{"formula": "Cu-In-Sn compound Cu₂InSn", "sg": "Pmmn, no. 59", "case": "started as Pmmn", "xc": "rVV10", "calculated E_gap [eV]": 0.00}
{"formula": "VSb₃Te₈", "sg": "R3̄m, no. 166", "xc": "LDA", "remark": "doubtful: it includes the strain energy of another functional's geometry", "ΔH_f [eV atom⁻¹]": -0.06}
{"formula": "FeMnNi3", "sg": "Cmcm", "case": "at 5 GPa", "xc": "r²SCAN", "magnetization M [μ_B/atom]": 1.78}
{"formula": "Y-Ir-In compound YIrIn", "sg": "C2/m, no. 12", "case": "on the lattice of YCoIn", "xc": "GGA-PBEsol", "electronic density of states near the Fermi level (within about 0.2 eV) [states/eV per atom]": 0.641}
{"formula": "strontium tantalum oxide SrTa₄O₁₁", "sg": "P6₃22, no. 182", "case": "at 16 GPa", "experimental value": "SrTa4O11 (P6322) at ambient pressure: volume = 13.05 Å³/atom (295 K, diffraction)", "xc": "GGA-PBEsol", "volume per atom [Å3/atom]": 12.0}
{"formula": "Cu2CoS3", "sg": "Pmmn", "xc": "LDA", "electronic density of states near the Fermi level (within about 0.4 eV) [states/eV per atom]": 0.693}
{"formula": "Sn₃ZrS₃Se₅", "sg": "P3m1, no. 156", "xc": "HSEsol", "calculated minimum vertical band gap [eV]": 1.641}
{"formula": "Al3In3Sb4As2", "sg": "P3m1", "xc": "LDA", "remark": "doubtful: it includes the strain energy of another functional's geometry", "ΔH_f [eV atom⁻¹]": -0.15}
{"formula": "yttrium scandium indium nitride Y₂ScInN₄", "sg": "C2, no. 5", "xc": "r²SCAN", "average electron effective mass [m0]": 0.30}
{"formula": "full-Heusler MnCo₂Ge", "case": "-3% biaxial strain in the (001) plane", "xc": "MS-PBEl", "volume per atom [Å3/atom]": 11.2}
{"formula": "Pt-Zn-Sn compound Pt₂ZnSn₄", "sg": "R3̄m, no. 166", "case": "on the lattice of Pt2AuSn4", "xc": "r²SCAN", "mean nearest-neighbor separation [Å]": 2.735, "⟨d⟩ from the Zn site to its 8 NNs [Å]": 2.866}
{"formula": "sodium lithium tin fluoride NaLiSnF₆", "sg": "P312, no. 149", "xc": "HSE06", "calculated E_gap [eV]": 7.64}